DFT results

## ferrous chloride (FeCl2) [R-3m]
LDA (VWN) results
magnetization M: 1.33 Bohr magnetons per atom
measured: saturation moment per atom = 1.467 μB (single crystal, in a saturating field, 4.2 K, saturation magnetisation above the metamagnetic transition)

## SnGe4SiN8 [C2/m], Si_Ge (q = 0) (4-fold site), 28-atom cell
DFT (PBE) results
average outward breathing displacement of the defect's nearest neighbours: -0.078 Å
maximum host-atom displacement: 0.089 Å

## lead iodide (PbI2), Bi_Pb in a sheet, 1 in 12
r2SCAN meta-GGA results
electron affinity (EA): 3.78 eV

## (110) zincblende gallium nitride surface [F-43m], 6.4 Å film
DFT (PBE) results
remark: doubtful: it includes the strain energy of another functional's geometry
E_surf: 2.00 J/m2

## magnesium germanium nitride (MgGeN2) [R3m], Ge_Mg (q = 0), 28-atom cell, from the pure elements
PET-OMat-S (machine-learned potential) results
E_f: 1.99 eV

## scandium tantalum carbide (ScTaC2) [R-3m]
DFT (PBEsol) results
lattice parameter a: 3.170 Å
c-axis length: 15.77 Å
density ρ: 9.074 g/cm³
⟨d_NN⟩: 2.232 Å
min. internuclear distance: 2.210 Å

## Zr3Ti2N5 [R-3m], neutral N interstitial, 40-atom cell
WC results
density of states within about 0.4 eV of the Fermi energy: 0.352 states/eV per atom

## Zr3Ga2 [P4/mbm], (100) surface, 14.5 Å film
DFT-LDA results
remark: doubtful: it includes the strain energy of another functional's geometry
E_surf: 2.30 J/m2

## TiGeSi [C2/c], (001) surface, 10.9 Å film
DFT (PBEsol) results
density of states within about 0.2 eV of the Fermi energy: 0.687 states/eV per atom

## AgP2VSe6 [C2], two-dimensional structure, 2 layers
PBE+D3(BJ) results
⟨d_NN⟩: 2.302 Å
geometric thickness (center to center of the outermost atoms): 10.11 Å
average spacing between adjacent layers: 6.567 Å

## silver gallium aluminum oxide (Ag2GaAlO4) [P-3m1], Si_Ga, 1 in 4
DFT (PBEsol) results
ΔE_sub: -1.39 eV

## ZnHg3S2Te2 [Cm]
Stillinger-Weber (force field) results
G_H: 19.71 GPa
Young's modulus (Voigt–Reuss–Hill average): 53.34 GPa
maximum zone-centre phonon frequency ω_max of the modelled cell: 408.5 cm-1
ν (Hill average): 0.353
speed of sound (longitudinal, polycrystalline): 3.421 km/s
polycrystalline transverse sound velocity: 1.630 km/s